{"compound": "Co3GeSi", "space_group": "Cmcm", "system": "spins ferromagnetic", "method": "WC", "calculated energy band gap [eV]": 0.00}
{"compound": "Nb7Si", "space_group": "I4/mmm", "system": "on the lattice of V7Si", "method": "GGA-PBEsol", "calculated energy band gap [eV]": 0.00}
{"compound": "Sc6SeTe8", "space_group": "P3m1", "method": "rev-vdW-DF2", "calculated energy band gap [eV]": 0.30}
{"compound": "inverse spinel Mg2TiO4", "space_group": "Imma", "system": "+3% biaxial strain in the (001) plane", "method": "B3LYP", "calculated energy band gap [eV]": 4.56}
{"compound": "RbMgBiCl6", "space_group": "P312", "system": "at 3 GPa", "method": "LDA", "calculated energy band gap [eV]": 3.64}
{"compound": "Be2Hg3SSe4", "space_group": "I-4m2", "method": "optPBE-vdW", "calculated energy band gap [eV]": 0.00}
{"compound": "RbHg2ScTe4", "space_group": "I222", "method": "GGA-PBEsol", "calculated energy band gap [eV]": 1.17}
{"compound": "PbS", "space_group": "I4/mmm", "experimental value": "PbS (NaCl type, Fm-3m): band gap = 0.42 eV", "method": "HSE", "calculated energy band gap [eV]": 1.22}
{"compound": "As2SO2", "space_group": "C2", "system": "+1.5% biaxial strain in the (001) plane", "method": "HSE12", "calculated energy band gap [eV]": 3.94}
{"compound": "NaLiZnS2", "space_group": "P3m1", "system": "on the lattice of NaLiZnSe2", "experimental value": "unstrained NaLiZnS2 (alloy, P-3m1): band gap = 3.41 eV (UV-Vis transmission)", "method": "TPSSh", "calculated energy band gap [eV]": 2.43}
{"compound": "CN", "space_group": "Pnnm", "method": "GW (G₀W₀@r2SCAN)", "calculated energy band gap [eV]": 5.82}
{"compound": "Ti2CSn", "space_group": "Ama2", "method": "WC", "calculated energy band gap [eV]": 0.00}
{"compound": "TaSb2BiO10", "space_group": "Cm", "system": "at 8 GPa", "method": "HSE06@PBE", "calculated energy band gap [eV]": 2.26}
{"compound": "ordered Hf0.75Zr0.25O2", "space_group": "Cmmm", "method": "GW (G₀W₀@r2SCAN)", "calculated energy band gap [eV]": 5.07}
{"compound": "SiGeC2", "space_group": "P3m1", "system": "at 2 GPa", "method": "MS0", "calculated energy band gap [eV]": 2.12}
{"compound": "Sr2RuRhO6", "space_group": "R-3", "method": "HSE", "remark": "doubtful", "calculated energy band gap [eV]": 1.31}
{"compound": "Rb2SnH5F", "space_group": "I4mm", "method": "DD-r2SCANH", "calculated energy band gap [eV]": 4.46}
{"compound": "AuRh7", "space_group": "Fm-3m", "system": "+2.4% uniaxial strain along [110], other dimensions held", "method": "HSE", "calculated energy band gap [eV]": 0.00}
{"compound": "Ba2ZrGeO6", "space_group": "I4/mmm", "method": "HSE", "calculated energy band gap [eV]": 5.70}
{"compound": "Rn", "space_group": "Fm-3m", "method": "MGGAC", "calculated energy band gap [eV]": 6.61}
{"compound": "ordered InAs0.875Sb0.125", "space_group": "P-4m2", "method": "r2SCAN+SOC", "calculated energy band gap [eV]": 0.00}
{"compound": "Nb3Mo3PbGe", "space_group": "R3", "system": "+1% uniaxial strain along [0001]", "method": "HSEsol+SOC", "calculated energy band gap [eV]": 0.00}
{"compound": "B2 SrS", "experimental value": "SrS (rock salt, Fm-3m): band gap = 4.3 eV (indirect)", "method": "r²SCAN", "calculated energy band gap [eV]": 2.21}
{"compound": "Mg3HgZn2S6", "space_group": "P1", "system": "Cm order with 40% unlike pairs", "method": "HSE", "calculated energy band gap [eV]": 2.94}